PuRh3 in Pm-3m
functional: PET-OMat-S (machine-learned potential)
cell volume per atom: 16.4 Å3/atom
measured: volume 16.11 Å³/atom (diffraction)

TiMoC2 in R3m, no. 160, Si_C (site 2 of 2), with 12.5% silicon
functional: WC
mean density of states in a window of roughly ±0.4 eV centred on EF: 0.191 states/eV per atom

MoPt2S5Te in Cm, no. 8
functional: MS-B86bl
remark: doubtful
average electron effective mass: 0.35 m₀

PdAu2Al6 in C2/m, neutral Al vacancy (next to 6 Al, 2 Au and 2 Pd), 45-atom cell
functional: rSCAN
mean density of states in a window of roughly ±0.4 eV centred on EF: 0.328 states/eV per atom

BaSbAs in P21/m, no. 11, Sr_Ba, 1 out of 8
functional: SG4
mean density of states in a window of roughly ±0.4 eV centred on EF: 0.338 states/eV per atom

Y3MnAl3Ge2 in P-62m, no. 189
functional: r2SCAN meta-GGA
remark: not the ground state
mean density of states in a window of roughly ±0.4 eV centred on EF: 0.461 states/eV per atom
spin polarization near EF: -18.24 %
largest single-site spin moment (m_max): 3.055 μ_B

Hf3Nb4C2N5 in P1, P substituting for N (site 3 of 5), 1 in 10
functional: GAM
remark: doubtful: the cells may differ in a second way, such as a distortion that only some of them made, so their differences needn't come from the stated change
mean density of states in a window of roughly ±0.4 eV centred on EF: 0.309 states/eV per atom

Cu5Sn in Cmmm, (100) surface, 7.6 Å film
functional: HSE06 hybrid DFT
mean density of states in a window of roughly ±0.2 eV centred on EF: 0.226 states/eV per atom

(100) HfAuN surface in I4/mmm, no. 139, film 5.8 angstroms in thickness
functional: r2SCAN meta-GGA
electron work function: 3.96 eV

(100) ZrTa2N surface in P4/nmm, no. 129, film 9.9 angstroms in thickness
functional: r2SCAN+SOC
mean density of states in a window of roughly ±0.2 eV centred on EF: 0.669 states/eV per atom

Mg3Au2Zn in P4/mmm, Pt substituting for Au, 1 in 16
functional: r2SCAN+SOC
remark: doubtful: it includes the strain energy of another functional's geometry
substitution energy E_sub: -0.51 eV

In2Ga4Te5Se, Sb_Te (site 3 of 5) in a sheet, 1 out of 15
functional: DFT (PBEsol)
remark: doubtful
cell spin magnetic moment: 0.500 μ_B
largest single-site spin moment (m_max): 0.121 μ_B

HgIn2Se2Te2 in C2
functional: r2SCAN meta-GGA
cell length a: 8.628 angstrom
b lattice parameter: 12.00 angstrom
lattice parameter c: 6.187 angstrom

(010) Pt2NiCuAl6 surface in Cm, no. 8, film 6.2 angstroms in thickness
functional: GAM
remark: doubtful
mean density of states in a window of roughly ±0.2 eV centred on EF: 0.421 states/eV per atom

AgCuCdSiTe4 in I-4
functional: AM05
calculated max. energy gap near EF: 0.273 eV
calculated E_gap (HOMO-LUMO): 0.273 eV

zinc-blende ZnS in F-43m, Sn substituting for Zn, 1 in 16
functional: HSE06 hybrid DFT
substitution energy E_sub: 2.64 eV